[PET-OMAD-S (machine-learned potential)] η-AuSn₄ (space group Ccce): volume = 25 Å³/atom [measured: AuSn4 (Aea2): volume 24.84 Å³/atom (diffraction)]